Calculated properties

As2 Te3 (0 2 1) surface (P2_1/c)
functional: r2SCAN+rVV10
γ_surf: 0.33 J/m2

Ca3SnF2 (calcium tin fluoride) (Pnma)
functional: DFT-HSE06
calculated bandgap energy: 1.45 eV

NaMg4P3 (sodium magnesium phosphide) (R-3m)
functional: phonons at Γ and the response to a field (r2SCAN+rVV10)
relative permittivity ε_r (static, AMSET input): 14.7
effective polar-mode energy E_po: 35 meV

Ta5Ga3 (I4/mcm), (111) surface
functional: DFT-r2SCAN
work function φ: 4.41 eV

Mg3Ru2O9 (magnesium ruthenium oxide) (P-1)
functional: DFT-HSE06
calculated minimum vertical gap between the valence and conduction bands: 1.71 eV
bandgap calculated with spin–orbit coupling (SOC): 1.71 eV

AuBe5-type ZrCu5
functional: DFT-r2SCAN
formation energy per atom: -0.14 eV atom⁻¹

AlTi4N3 MAX phase
functional: phonons alone in r2SCAN, at 300 K
electron mean free path λ at 300 K (r2SCAN, with any SOC correction): 12.7 nm
phonon contribution to the electrical resistivity at 300 K: 45.32 micro-ohm cm
measured: resistivity 200 μΩ cm (ceramic)

MgHgSe2 (magnesium mercury selenide) (Pmn2_1)
functional: HSEsol, of the electrons alone, at long wavelengths
birefringence magnitude: 0.095
index of refraction (n): 2.523

wurtzite CdSe (P63mc)
functional: r2SCAN+rVV10
bulk modulus B_0: 54 GPa
measured: bulk modulus 53 GPa (wurtzite)

BiNiSe (bismuth nickel selenide) (P2_13), (1 0 0) slab
functional: DFT-r2SCAN
γ_surf: 0.49 J/m2

Rb2CrO4 (rubidium chromium oxide) (Pnma)
functional: DFT-r2SCAN
formation energy per atom: -2.15 eV atom⁻¹
measured: formation enthalpy -1411 kJ/mol (orthorhombic, 298 K)

ScZr4Te8 (scandium zirconium telluride) (R-3m)
functional: DFT-r2SCAN
formation energy per atom: -1.12 eV atom⁻¹